GGA-PBE gives neutral H in an interstitial position (H_i) in PtPd3Ge4 (Pm, #6) (32-atom supercell) a maximum atomic displacement in the host lattice of 0.184 Å.
GGA-PBEsol predicts that a W atom occupying a Ta lattice site (W_Ta) in TaVC2 (R-3m, #166) (site fraction 1/7) has a substitutional energy of 1.48 eV.
GGA-PBEsol gives a neutral missing W atom (v_W) (site 1 of 2) in TaW3Si8 (Fmmm, #69) (relative to the pure elements, supercell of 24 atoms) (remark: doubtful: it includes the strain energy of another functional's geometry) an E_f of 4.39 eV.
GGA-PBEsol gives a (11-20) film of elemental bismuth (~9 Å thick, outermost Bi replaced by Ge) an electronic density of states near the Fermi level (within about 0.2 eV) of 0.390 states/eV per atom.
PET-OMAD-S (machine-learned potential) predicts that Cd8Se4Te3S (R3m) has a formation energy per atom of -0.48 eV atom⁻¹.
DFT-LDA predicts that the (100) surface of Li3Ga2AlO6 (C2/m) (8.6 Å film) has an ionization potential of 5.51 eV.
HSE06@PBE predicts that beta-tritin tetranitride has a calculated width of the largest electronic gap close to EF of 1.315 eV and a calculated energy gap between occupied and unoccupied states of 1.315 eV. As measured, Sn3N4 (γ, spinel, Fd-3m) has a band gap of 1.55 eV.
PET-MAD-S 1.6 (machine-learned potential) predicts that tantalum digermanide (Fddd, #70) has a formation energy per atom of -0.19 eV atom⁻¹.
GGA-PBEsol gives BaCoNiAs2 (I-4m2, #119) an a-axis lattice constant of 3.945 Å, a cell length c of 12.32 Å, a D_calc of 7.011 g/cm³, a ⟨dNN⟩ of 2.528 Å and a minimum distance between any two atoms of 2.322 Å.
GGA-PBE gives GeC4Si3 (P3m1, #156) a D_calc of 3.807 g/cm³, a ⟨dNN⟩ of 1.838 Å, an a-axis lattice constant of 3.132 Å, a cell length c of 10.52 Å, a mean bond length at the Ge site for 4-fold coordination of 2.075 Å and a mean bond length at the C site for 4-fold coordination of 1.886 Å.
GGA-PBEsol gives CoNiB2 (P21/m) an a-axis lattice constant of 3.882 Å, a cell length b of 2.980 Å, a cell length c of 5.612 Å, a D_calc of 7.500 g/cm³, a ⟨dNN⟩ of 1.934 Å and an angle β between the conventional lattice vectors a and c of 108.3 °.
CHGNet 0.3.0 (machine-learned potential) predicts that the MoFe2B4 (001) surface (Immm, #71) (12.5 Å thick film) has a surface energy σ of 1.10 J m-2.
GGA-PBEsol gives the Ru2GeSi (100) surface (P21, #4) (14.4 Å thick film) (remark: doubtful: it includes the strain energy of another functional's geometry) a surface energy σ of 2.07 J m-2.
r2SCAN+rVV10 predicts that neutral antisite Co on the Al sublattice (Co_Al) (next to 6 Co and 2 Ni) in Co2NiAl3 (P-3m1, #164) (36-atom supercell) has an electronic density of states near the Fermi level (within about 0.4 eV) of 0.348 states/eV per atom, a spin polarisation in the vicinity of the Fermi level of 10.01 % and a maximum local spin moment of 2.134 μB.
GGA-PBEsol gives the CsCl-type PdIn (110) surface (9.2 Å thick film) a surface energy σ of 0.92 J m-2.
GGA-PBE predicts that a Li atom occupying a Si lattice site (Li_Si) (next to 1 C) in Si7C (P-43m, #215) (site fraction 1/28) has an electronic density of states near the Fermi level (within about 0.4 eV) of 0.188 states/eV per atom.
HSE06@PBE gives a sheet of Ge2SSe (Pmc21, #26) (N = 4 layers) (remark: doubtful) an electron affinity of 3.25 eV.
rev-vdW-DF2 predicts that rhenium nitride tetrachloride (I4, #79) has an a-axis lattice constant of 8.209 Å and a cell length c of 3.991 Å. In experiments on it, a = 8.267, c = 4.051 Å (crystal structure determination).
GGA-PBE gives Y2HfGeO7 (Cm) (remark: doubtful: it includes the strain energy of another functional's geometry) a formation energy per atom of -3.06 eV atom⁻¹.
GGA-PBEsol gives a neutral Ga vacancy (site 3 of 4) in Ga4AsSb3 (R3m) (32-atom cell) an electronic density of states near the Fermi level (within about 0.4 eV) of 0.235 states/eV per atom.
DFT-LDA predicts that the ScAlN2 (11-20) surface (P3m1, #156) (5.0 Å thick film) has an ionization potential of 4.39 eV.
HSE06@PBE predicts that a neutral S vacancy in Ga4Se3S (P3m1) (32-atom cell) has a calculated energy gap between occupied and unoccupied states of 0.717 eV.
GGA-PBEsol gives the PtNi3Al4 (110) surface (P4/mmm, #123) (6.1 Å thick film) a ⟨dNN⟩ of 2.465 Å, a film thickness (nucleus to nucleus) of 4.399 Å and a minimum distance between any two atoms of 2.386 Å.
PBE0@PBE predicts that thallium monochloride (Fm-3m, #225) has a calculated band gap of 4.03 eV. When TlCl (cubic, Pm-3m) is measured, the band gap is 3.2 eV.